compound  space group  case  experimental value  theory  remark  result
tetragonal S2Si  I-42d, #122  at 3 GPa  S2Si (I-42d) at ambient pressure: volume 21.34 Å³/atom (diffraction)  rSCAN  -  volume 20 Å³/atom
CaHfN2  R-3m  P2/m order  -  LDA  -  calculated band gap 0.4 eV
CsCaSbCl6  P312  +0.5% biaxial strain in the (0001) plane  -  PBEsol  -  calculated band gap 3.5 eV
PdSe (palladium selenide)  Fm-3m, #225  -  -  vdW-DF2  -  formation energy -0.2 eV/atom
BaSr2RhO5 (barium strontium rhodium oxide)  Immm, #71  -  -  PET-MAD-S 1.6 (machine-learned potential)  without LO-TO splitting  highest zone-center phonon 657 cm-1
CdCu2Se2SiTe2  Fmm2, #42  -  -  HSE06  -  calculated smallest direct gap 1.205 eV
C4HfSi3  P-43m, #215  50% unlike-species pairs, Imm2 ordering  -  LDA  -  calculated band gap 1.4 eV
C18H14O2Se2  P-1, #2  +1.5% (010) biaxial strain  -  r2SCAN+D3(BJ)  -  lattice constant a 3.918 Å; lattice constant b 9.998 Å; lattice constant c 10.95 Å; density 1.780 g/cm³; mean distance to the nearest neighbour 1.174 Å; shortest distance from C to its first shell of neighbours 1.083 Å
Cd3S3Te4Zn4  R3m, #160  -  -  r2SCAN  -  lattice constant a 4.236 Å; lattice constant c 73.46 Å; density 5.260 g/cm³; mean distance to the nearest neighbour 2.531 Å
Nb-Co-Ir compound NbCo2Ir  Fm-3m, #225  -  -  LDA  -  density of states within about 0.2 eV of the Fermi level 1.959 states/eV per atom; mean Fermi velocity 1.764 10⁵ m/s; spin polarisation near the Fermi level -66.06 %; largest spin moment on one atom 0.765 μB
NbRh3  P63/mmc  -  NbRh3 (Pm-3m): volume 14.34 Å³/atom (diffraction)  PBEsol  -  volume 14 Å³/atom
Pt-Rh-Al compound PtRh3Al4  Im-3m, #229  -  -  MACE-MPA-0 (machine-learned potential)  -  lowest optical phonon at the zone centre (negative if imaginary) 90.77 cm⁻¹